Calculated properties

We ran r2SCAN on CuZn₄P₃ (Cm, #8) and found that its cell volume per atom is 16.9 Å^3/atom.

We ran HSE06 on Ca₂SbH (Cmcm, #63) and found that its net magnetic moment μ is 0.00 μB per atom.

We ran optB86b-vdW on TaSeS (P3m1, #156) and found that its ΔHf is -0.95 eV per atom.

We ran r2SCAN+rVV10 on BaAgSF (P4/nmm, #129) and found that its crystallographic density Dx is 5.95 g/cm³, its energy relative to the most stable decomposition products is -53 meV atom⁻¹ and its cohesive energy per atom is 4.64 eV per atom.

In experiments on K3Ta3O6(BO3)2 (P-62m), the density is 5.61 g/cm³ (single crystal, measured density). We ran r2SCAN on K3Ta3O6(BO3)2 (P-62m) and found that its crystallographic density Dx is 5.54 g/cm³, its energy relative to the most stable decomposition products is -17 meV atom⁻¹ and its cohesive energy per atom is 6.51 eV per atom.

We ran r2SCAN on LaAu (Pnma, #62) and found that its net magnetic moment μ is 0.00 μB per atom.

We ran time-dependent LDA on MnIr₄ (I4/m, #87) and found that its TDDFT principal electron energy-loss peak position is 32.6 eV.

When CuInSi₂As₄ (I4̄, #82) is calculated with HSE06 with spin-orbit coupling, the difference between the direct and fundamental band gaps (HSE06+SOC) is 0.08 eV and the Eg(HSE06) − Eg(HSE06+SOC) is 0.06 eV.

We ran phonons alone in PBEsol, at 300 K on ZrCdIn₂ (P4/mmm, #123) and found that its electron mean free path λ (300 K) is 19.6 nm.

When NaHg2 (P6/mmm) is measured, the volume is 23.58 Å³/atom (diffraction). When NaHg₂ (P6/mmm, #191) is calculated with r2SCAN, the cell volume per atom is 24.3 Å^3/atom.

We ran Boltzmann equation in PET-MAD (on a structure that the potential relaxed and DFT didn't) on Cs₃SbTe₃ (R3m, #160) (temperature: 300) and found that its phonon MFP at 50% of cumulative κL at 300 K from the Boltzmann transport equation with an MLIP is 5.3 nm.

When ThSn4Sb5 (R-3m) is calculated with r2SCAN, for the best-conducting or the mean polarisation, the first plasmon energy Ep (best-conducting or mean polarisation) is 14.76 eV.

We ran evGW0 from PBE on NaClO₂ (C2/c, #15) and found that its minimum direct band gap (evGW0) is 6.50 eV.

We ran rev-vdW-DF2 on CuAlBr₄ (P4̄2c, #112) and found that its crystallographic density Dx is 4.00 g/cm³ and its energy relative to the most stable decomposition products is -7 meV atom⁻¹.

When Ra2BeF6 (Fm-3m) is calculated with r2SCAN (remark: without LO-TO splitting), the highest phonon wavenumber at q = 0 (without LO–TO splitting) is 488 cm⁻¹.

When LiPd (R3̄m, #166) is calculated with r2SCAN, the minimum over directions of the r2SCAN phonon-limited resistivity ρ at 300 K is 2.30 μΩ·cm, the resistivity anisotropy ρ_max/ρ_min (r2SCAN) is 4.45, the ρph(77 K) from Ziman's resistivity formula is 0.49 μΩ·cm, the temperature coefficient of the phonon-limited resistivity at 300 K in r2SCAN is 0.37 % per K, the Drude momentum relaxation time at T = 300 K calculated with r²SCAN is 40.7 fs and the unscreened plasma frequency ωp from the r²SCAN functional is 6.22 eV.

Measurements on KIO3 (P1) find an optical gap of 4.02 eV (single crystal, 298 K, optical absorption edge). When KIO₃ (Pna2₁, #33) is calculated with DD-r2SCANH with spin-orbit coupling, the theoretical electronic band gap is 5.14 eV.

When LuPdIn (P6̄2m, #189) is calculated with r2SCAN, for the best-conducting or the mean polarisation, the first plasmon energy Ep (best-conducting or mean polarisation) is 6.82 eV.

We ran phonons at Γ and the response to a field (r2SCAN) on Cu₃NbPdTe₄ (P4̄3m, #215) (temperature: 300, bands: hse06, carriers: electrons, doping: 19) and found that its total (electronic + ionic) dielectric constant passed to AMSET is 14.4 and its effective POP energy is 12 meV.

We ran r2SCAN on WMoTe₄ (P6̄m2, #187) and found that its electron band mass is 0.50 m0.

We ran r2SCAN on KLi₆TaO₆ (R3̄m, #166) and found that its crystallographic density Dx is 4.27 g/cm³, its energy relative to the most stable decomposition products is -29 meV atom⁻¹ and its cohesive energy per atom is 4.91 eV per atom.

We ran PBEsol on MgRh₆Ir (Fm3̄m, #225) and found that its ΔHf is -0.15 eV per atom.

When BiBr3 (Pnnm) is calculated with r2SCAN+D4, the minimum splitting between the top two valence bands near the VBM is 0.17 eV, the lowest hole effective mass in any crystal direction is 0.86 m0, the largest principal effective mass of holes is 3.45 m0, the VB1–VB2 splitting at the VBM is 0.39 eV, the average effective mass of the heavier carrier is 1.31 m0 and the ⟨m*⟩(heavier carrier)/⟨m*⟩(lighter carrier) is 1.55.

We ran HSE06 on Zn3SbBr3 (Pm) and found that its theoretical smallest direct band-gap energy Eg,dir is 1.53 eV.